First-principles data

crystal  symmetry  case  theory  remark  result  experiment
monoclinic SrCuBiS$_3$  P2$_1$/m  (010) facet, 3.9 Å film  r²SCAN  -  CBM depth below vacuum 2.9 eV  -
cubic MnTe  F$\bar{4}$3m  -  GGA-PBEsol  -  B$_0$ 36 GPa  MnTe (F-43m): bulk modulus = 37 GPa (film, from Brillouin-scattering elastic constants)
MgAg2TiS4  I-4  (100) surface, 11.3 Å film  HSE  -  mean nearest-neighbour distance 2.324 angstrom; distance between the top and bottom atomic planes of the slab 11.59 angstrom; minimum interatomic distance 2.167 angstrom  -
tetragonal Li$_2$EuGeS$_4$  I$\bar{4}$2m  (100) facet, 6.5 Å film  HSE  -  calculated band gap 2.3 eV  bulk Li2EuGeS4 (tetragonal, I-42m): band gap = 2.54 eV
MoReSn2S8  P1  In substituting for Sn (site 1 of 2), 1 in 6  HSE  doubtful: it includes the strain energy of another functional's geometry  substitution energy E$_{sub}$ 0.1 eV  -
Ga4NPAs2  I-42m  (100) surface, 8.0 Å film  AM05  doubtful: it includes the strain energy of another functional's geometry  γ$_{surf}$ 1.2 J m⁻²  -
monoclinic Ga$_2$Al$_4$N$_3$P$_3$  Cm  Si substituting for Ga (4-fold site), 1 in 4  GGA-PBEsol  -  calculated highest occupied to lowest unoccupied eigenvalue gap 0.000 eV  -
rhombohedral Ba$_2$SrCr$_2$O$_8$  R3m  neutral Cr vacancy defect (site 2 of 2), 26-atom cell, from the pure elements  r²SCAN  -  formation enthalpy 12.1 eV  -
monoclinic Ni$_2$Ge$_3$O$_8$  C2/m  (100) facet, 4.7 Å film  r²SCAN  -  γ$_{surf}$ 0.7 J m⁻²  -
tetragonal Ti$_2$V$_2$N  P4/mmm  -  GGA-PBEsol  -  volume per atom 13 Å3/atom  -
orthorhombic CaIrIn$_4$  Pmma  (001) facet, 7.4 Å film  r²SCAN  -  mean nearest-neighbour distance 2.853 angstrom; distance between the top and bottom atomic planes of the slab 5.612 angstrom; minimum interatomic distance 2.658 angstrom  -
tetragonal ReGaSi  P4/nmm  (110) facet, 11.2 Å film  r²SCAN+rVV10  -  workfunction 4.4 eV  -